## In2PSb(11-20) slab (space group R-3m, rhombohedral), 7.9 Å film
PBEsol results
mean NN distance: 2.716 Å
distance between the top and bottom atomic planes of the slab: 6.036 Å
shortest nearest-neighbor distance: 2.592 Å

## Cd4ZnSe4S (space group Cm)
Stillinger-Weber (force field) results
atomic volume: 26.0 Å³ per atom

## AlWCN (space group P3m1, trigonal)
r²SCAN results
DOS near EF (about ±0.4 eV): 0.288 states/eV per atom

## lautite (CuAsS), As-site Ge, 1 in 8
r²SCAN results
length of lattice vector a: 11.32 Å
lattice parameter b: 3.776 Å
c-axis lattice parameter: 5.401 Å
average of the 4 shortest interatomic distances from the doping site: 2.415 Å
change in cell volume per atom: -0.187 %

## tantalum tungsten boride TaWB2 (space group R-3m, rhombohedral), neutral vacant B site, 28-atom cell
PBE results
DOS near EF (about ±0.4 eV): 0.281 states/eV per atom

## intermetallic MnCo(11-20) slab (space group P-6m2, hexagonal), 6.1 Å film
PBEsol results
remark: doubtful
DOS near EF (about ±0.2 eV): 1.997 states/eV per atom

## α-quartz GeO2 (space group P3221), (0001) surface, 5.8 Å film
RPBE results
electron affinity: 6.16 eV

## Mg4S2SeTe(11-20) slab (space group P3m1, trigonal), 10.5 Å film
PBEsol results
calculated band-gap energy: 2.26 eV

## HfSiC2 (space group P3m1, trigonal), C-site As (next to 1 Si), 1 in 16
RPBE results
M_tot per cell: 1 Bohr magnetons
largest single-site spin moment (m_max): 0.094 Bohr magnetons

## indium gallium aluminum oxide In2GaAlO6 (space group P-6m2, hexagonal)
MACE-MPA-0 (machine-learned potential) results
bulk modulus B0: 168 GPa

## Mg10Al3In (space group Cm)
PBE results
mean separation ⟨d⟩ between indium and its 10 closest neighbors: 3.050 Å
mean separation ⟨d⟩ between aluminum and its 10 closest neighbors: 2.984 Å

## 3R-MoS2 (space group R3m), sheet, 3 layers
PBE0@PBE results
calculated band-gap energy: 2.17 eV

## titanium niobium nitride Ti2NbN3 (space group Immm, orthorhombic), (001) surface plane, 4.5 Å film
PBE results
E_vac − EF: 3.36 eV

## zinc silicon nitride(11-20) slab (space group R3m, rhombohedral), 9.2 Å film
PBEsol results
calculated smallest valence-to-conduction band gap at the same k-point: 1.205 eV

## BiCl2F (space group P4/mmm, tetragonal)
r²SCAN results
atomic volume: 32.9 Å³ per atom

## Be2YN2Br (space group P-6m2, hexagonal), Br-site Se, 1 in 4
LAK results
remark: doubtful: it includes the strain energy of another functional's geometry
substitution energy E_sub: 1.35 eV

## iron indium antimonide Fe2InSb (space group P-6m2, hexagonal)
MACE-MPA-0 (machine-learned potential) results
formation energy from the elements: 0.08 eV per atom

## lead titanium oxide PbTi3O8 (space group Cmmm, orthorhombic), neutral vacant O site (next to 1 O, 1 Pb and 2 Ti), 24-atom cell
PBEsol results
average outward displacement of the defect's nearest neighbors: -0.181 Å
max. displacement of host atoms: 0.840 Å

## indium gallium selenide InGaSe2 (space group Cm, monoclinic), 2D slab, 1 layer
PBE+D3 results
remark: doubtful
ionization potential (IP): 5.98 eV

## In6P5As (space group C222), Ge substituting for P (site 1 of 3), 10% Ge
HSEsol results
calculated maximum bandgap in the neighbourhood of the Fermi energy: 0.506 eV
calculated energy of the lowest unoccupied state relative to the highest occupied state: 0.000 eV
M_tot per cell: 0.996 Bohr magnetons
largest single-site spin moment (m_max): 0.189 Bohr magnetons

## lithium niobite(11-20) slab (space group P6_3/mmc, hexagonal), 4.3 Å film
SevenNet-l3i5 (machine-learned potential) results
surface energy γ: 1.64 J/m²

## BC2N(110) slab (space group P222_1, orthorhombic), 7.7 Å film
HSE06@PBE results
calculated smallest valence-to-conduction band gap at the same k-point: 1.283 eV

## tantalum(III) nitride, thin (10-10)-oriented layer, about 7 Å thick
LDA results
calculated band-gap energy: 0.00 eV

## iron palladium (space group R-3m, rhombohedral), neutral vacant Fe site, 32-atom cell
PBE results
DOS near EF (about ±0.4 eV): 1.000 states/eV per atom
spin polarisation near the Fermi level: -64.62 %
M_tot per cell: 48.52 Bohr magnetons
largest single-site spin moment (m_max): 3.018 Bohr magnetons

## aluminium antimonide (space group F-43m, cubic)
r²SCAN results
atomic volume: 29.6 Å³ per atom
expt.: volume 28.86 Å³/atom (diffraction)

## Nb2SSe3 (space group P3m1, trigonal), S-site N, 1 in 4
PBE+D3(BJ) results
remark: doubtful
DOS near EF (about ±0.4 eV): 0.666 states/eV per atom

## cesium palladium platinum sulfide Cs2PdPt2S4 (space group C2/m, monoclinic)
PBEsol results
mean separation ⟨d⟩ between platinum and its 4 closest neighbors: 2.340 Å
mean separation ⟨d⟩ between palladium and its 4 closest neighbors: 2.351 Å

## copper diphosphide(001) slab (space group P2_1/c, monoclinic), 10.5 Å film
PBE results
E_vac − EF: 5.22 eV

## tetradymite-type Bi2Te2Se (space group R-3m)
r²SCAN results
remark: doubtful: it includes the strain energy of another functional's geometry
formation energy from the elements: -0.34 eV per atom
expt.: formation enthalpy -102 kJ/mol (at 298 K, by electromotive force measurements)

## SnGe2SeTe2 (space group P3m1, trigonal), neutral vacant Ge site (next to 3 Se and 3 Te), 24-atom cell, from the pure elements
rev-vdW-DF2 results
E_f: 0.72 eV

## indium aluminum phosphide InAl2P3, thin (010)-oriented layer, about 12 Å thick ({110} on the underlying cubic axes), with Sb for the outermost P
PBE results
mean NN distance: 2.429 Å
z_max − z_min of the atomic positions: 11.43 Å
substituent–host NN distance in the slab: 2.595 Å

## scandium vanadium nitride Sc2VN3 (space group P-3m1, trigonal), (10-10) surface plane, 13.3 Å film
PET-MAD-S 1.6 (machine-learned potential) results
surface energy γ: 2.68 J/m²